Ga6N2P3As in P3m1, neutral P vacancy (site 1 of 3), 36-atom cell, from the pure elements / PBEsol (remark: doubtful) / formation enthalpy 2.59 eV
Cs₂NaInH₆ in Fm-3m, no. 225, neutral In-site vacancy (V_In), cell size N_atoms = 40 / rMS-RPBEl (remark: doubtful: the moment doesn't fit the electron count, so bands are partly filled on this k-mesh) / net spin magnetisation per cell 0.753 Bohr magnetons / max. atomic spin moment ms 0.069 Bohr magnetons
ScZrSi in P4/nmm, no. 129 / MACE-MPA-0 (machine-learned potential) / VRH shear modulus G 47.61 GPa / VRH Young's modulus 121.9 GPa / single-crystal elastic constant C11 132.3 GPa / single-crystal elastic constant C12 90.96 GPa / single-crystal elastic constant C13 52.30 GPa / single-crystal elastic constant C33 176.7 GPa
In₃Ga₂AsSb₄(100) slab in Imm2, no. 44, thickness t = 6.7 Å / BEEF-vdW (remark: doubtful: it includes the strain energy of another functional's geometry) / surface energy 0.45 J/m^2
ZrSSe in P2/m, no. 10, neutral Zr-site vacancy (V_Zr) (next to 2 S and 4 Se), cell size N_atoms = 24 / MS-PBEl / calculated largest energy gap near the Fermi level 0.732 eV / calculated energy of the lowest unoccupied state relative to the highest occupied state 0.732 eV; vs expt.: undoped ZrSSe (alloy, P-3m1): band gap = 1.32 eV (optical absorption)
Li₆VSbO₈ in P2, no. 3 / LAK / average electron effective mass 3.05 mₑ
Mg₂BiN in R-3m, no. 166 / r²SCAN / density of states within about 0.2 eV of the Fermi energy 0.104 states/eV per atom
Sn₄BiAs₂ in C2/m, no. 12 / r²SCAN / volume 27.3 A^3/atom
AgInSe2 in R-3m, Al substituting for Ag, 1 in 7 / r²SCAN / cell parameter a 3.986 Å / c 19.55 Å / mean distance between the dopant and its 6 nearest neighbours 2.674 Å / volume change per atom -0.627 %
SrCa₅HfO₈ in Immm, no. 71 / r²SCAN / average electron effective mass 0.70 mₑ
HfTi₂Al₂, thin (100)-oriented layer, film thickness ~7 Å, plane indexed on the ordered lattice, Ga replacing the outermost Al atoms / PBEsol / calculated electronic band gap 0.00 eV
CoAsP in P2₁/c, no. 14 / HSE06 / formation energy per atom -0.40 eV atom⁻¹
Hf3PTe3 in P21/m / r²SCAN / cell parameter a 8.019 Å / length of lattice vector b 3.914 Å / c 11.13 Å
rutile CrO2 in P42/mnm, (100) surface, 11.0 Å film / r²SCAN / work function 6.62 eV
Au3Cu4InSn8 in P3m1, neutral Sn vacancy (site 4 of 8), 48-atom cell / AM05 / density of states within about 0.4 eV of the Fermi energy 0.407 states/eV per atom
Sc₈Pt₄Cu₂ZnCd in P2/m, no. 10 / r²SCAN / volume 18.0 A^3/atom